- tetraindium triselenide (Pnnm, no. 58): HSE06 hybrid DFT calculated bandgap energy 0.7 eV; vs expt.: band gap 0.65 eV
- Zr2MoGe2 (P4/mbm), +3% biaxial strain in the (100) plane: DFT (PBEsol) calculated bandgap energy 0.0 eV
- K-Li-Tl-Bi compound KLiTlBi (R3m, no. 160): r2SCAN meta-GGA calculated bandgap energy 0.3 eV
- TaSeS (P-3m1, no. 164), with the lattice vectors of ZrSeS: r²SCAN+D3(BJ) calculated bandgap energy 0.0 eV; vs expt.: unstrained TaSeS (phase not stated): band gap 0 eV (a metal, no gap)